Experimentally, CeO2 (Fm-3m) has a smallest direct gap of 3.27 eV (cubic fluorite, powder, UV-vis absorption). Calculations on ceria (CeO2) [Fm-3m] (on the r2SCAN structure) with PBE0 yield a computed minimum direct band gap of 4.44 eV.
As measured, TiCl2 (P-3m1) has a = 3.561, c = 5.875 Å. Calculations on CdI2-type TiCl2 [P-3m1] with LDA yield a unit-cell edge length a of 3.179 Å and a unit cell dimension c of 6.192 Å.
With vdW-DF2, we obtain for TaCl$_{3}$ [C2/m] a net magnetization of 0.00 μB per atom.
With rVV10, we obtain for BaFe$_{12}$O$_{19}$ [P6$_{3}$/mmc] a ΔH$_{f}$ of -1.55 eV/atom.